We ran GGA-PBEsol on VPtNi (Imm2) (+1% uniaxial strain along [100]) and found that its density of states N(E) averaged over approximately E$_{F}$ ± 0.2 eV is 0.810 states/eV per atom, its mean magnitude of the group velocity on the Fermi surface is 3.480 10⁵ m/s, its strain energy per atom is 1.254 meV atom⁻¹ and its uniaxial stress σ (positive in tension) is 2.840 GPa.
We ran r²SCAN on HfTiN$_{2}$ (No. 187) and found that its density of states N(E) averaged over approximately E$_{F}$ ± 0.2 eV is 0.274 states/eV per atom.
We ran GGA-PBE on α-Ti (P63/mmc) and found that its density of states N(E) averaged over approximately E$_{F}$ ± 0.2 eV is 1.083 states/eV per atom and its mean magnitude of the group velocity on the Fermi surface is 2.581 10⁵ m/s.
We ran DFT-LDA on awaruite (FeNi$_{3}$) and found that its density of states N(E) averaged over approximately E$_{F}$ ± 0.2 eV is 0.761 states/eV per atom, its spin polarization ratio near the Fermi energy is -58.74 % and its highest spin magnetic moment among all atomic sites is 2.795 μ_B. In the lab, it shows an ordered moment of 2.75 μB (for Fe, neutron diffraction).
When NiB (nickel monoboride) (No. 194) (+3% biaxial strain in the (0001) plane) is calculated with GGA-PBE, the density of states N(E) averaged over approximately E$_{F}$ ± 0.2 eV is 0.579 states/eV per atom, the mean magnitude of the group velocity on the Fermi surface is 3.575 10⁵ m/s, the strain energy per atom is 12.17 meV atom⁻¹ and the mean in-plane normal stress in the tension-positive convention is 7.690 GPa.
When NbC (niobium carbide) (No. 194) is calculated with LAK, the density of states N(E) averaged over approximately E$_{F}$ ± 0.2 eV is 0.441 states/eV per atom and the mean magnitude of the group velocity on the Fermi surface is 6.063 10⁵ m/s.
When TaVC$_{2}$ (No. 187) (+2% uniaxial strain along [0001], other dimensions held) is calculated with GGA-PBE, the density of states N(E) averaged over approximately E$_{F}$ ± 0.2 eV is 0.505 states/eV per atom, the strain energy per atom is 5.564 meV atom⁻¹ and the uniaxial stress σ (positive in tension) is 9.094 GPa.
When Sr2Ag2AsPb (P-6m2) is calculated with GGA-PBEsol, the density of states N(E) averaged over approximately E$_{F}$ ± 0.2 eV is 0.428 states/eV per atom.